Calculated properties

Q: What does rev-vdW-DF2 give for boron monoselenide (BSe) (R-3m) (at a pressure of 1.5 GPa) (remark: without LO-TO splitting)?
A: The highest-frequency Γ mode without LO–TO splitting is 1036 cm⁻¹.

Task: estimate the PET-OMAD-S (machine-learned potential) result for NaLiBeS₂ (Ima2).
Answer: formation energy from the elements -1.1 eV per atom

Task: estimate the PBEsol result for In₄NAs₃ (P3m1) (at a pressure of 1.5 GPa).
Answer: density of states within about 0.2 eV of the Fermi energy 0.100 states/eV per atom

Task: estimate the r²SCAN+rVV10 result for Ti₂W₃ (R-3m) (biaxial ε_∥ = +1%, (0001) plane).
Answer: density of states within about 0.2 eV of the Fermi energy 1.102 states/eV per atom

Task: estimate the TASK result for GaAl₄P₅ (I-4m2).
Answer: hole effective mass (harmonic mean over directions) 0.367 m₀

Q: What does PBEsol give for CuCdAlS₃ (Cm) (remark: doubtful)?
A: The static dielectric constant is 10.

Task: estimate the PBEsol result for CrRu₂Pb (R-3m).
Answer: net spin moment 0.0 μB per atom

Task: estimate the r2SCAN result for Hf₇ZrAl₄ (Cm).
Answer: volume 20 Å^3/atom

Task: estimate the r2SCAN result for antiperovskite La₃InO.
Answer: cell parameter a 5.086 Å, calculated density 6.912 g/cm^3, average nearest-neighbor distance 2.754 Å, shortest O–X distance (X in the first shell) 2.543 Å and longest O–X distance (X = first-shell neighbor) 2.543 Å
As measured, it has a = 5.072 Å (X-ray powder diffraction).

Task: estimate the r2SCAN result for MgMo2S4 (Fd-3m).
Answer: lowest zone-center optical phonon frequency (negative if imaginary) -411.8 cm⁻¹

Task: estimate the HSE06 result for Al₃In₃SbAs₅ (Cm) (remark: doubtful).
Answer: electron effective mass 0.20 m₀

Q: What does r2SCAN give for Zr₃WSi₂ (Fmm2)?
A: The volume is 18 Å^3/atom.